Calculated properties

Co₃Ni₃Sb₂ in P4mm, no. 99 | GGA-PBEsol | lattice parameter a: 3.663 Å | lattice parameter c: 7.316 Å
GaAlN2 in Pm, C substituting for N (site 3 of 8), 6.25% C | GGA-PBE | lattice parameter a: 5.485 Å | cell length b: 3.167 Å | lattice parameter c: 10.57 Å | average of the 4 shortest interatomic distances from the doping site: 1.971 Å | change in average atomic volume: 0.705 %
PbSnSTe in R3m, no. 160, Ag-for-Sn substitution, on 1 of 7 sublattice sites | GGA-PBEsol | lattice parameter a: 4.288 Å | lattice parameter c: 20.79 Å | average of the 6 shortest interatomic distances from the doping site: 2.904 Å | change in average atomic volume: -2.215 %
CdZnSSe in P3m1, no. 156, As-for-S substitution (next to 3 Cd and 1 Zn), on 1 of 8 sublattice sites | GGA-PBE | lattice parameter a: 4.105 Å | lattice parameter c: 13.71 Å | average of the 4 shortest interatomic distances from the doping site: 2.557 Å | change in average atomic volume: 0.765 %
chalcostibite CuSbS₂ | GGA-PBE | lattice parameter a: 6.135 Å | cell length b: 3.833 Å | lattice parameter c: 14.49 Å | mass density: 4.863 g/cm^3 | average nearest-neighbor distance: 2.353 Å | shortest nearest-neighbor distance: 2.299 Å [experiment: a = 6.021, b = 3.802, c = 14.501 Å (orthorhombic chalcostibite, powder XRD, on the paper's own axes), density 4.95 g/cm³ (chalcostibite)]
Sr₂SbCl in P3m1, no. 156 | GGA-PBEsol | lattice parameter a: 4.803 Å | lattice parameter c: 7.714 Å
Sn₄GeSi₃ in Pm, no. 6, Sb-for-Sn substitution (next to 1 Ge and 3 Si), 12.5% Sb doping | GGA-PBE | lattice parameter a: 7.561 Å | cell length b: 4.308 Å | lattice parameter c: 7.478 Å | average of the 4 shortest interatomic distances from the doping site: 2.754 Å | change in average atomic volume: 1.049 %
Ti₂HfCN₂ in P3m1, no. 156 | r²SCAN | lattice parameter a: 3.103 Å | lattice parameter c: 7.541 Å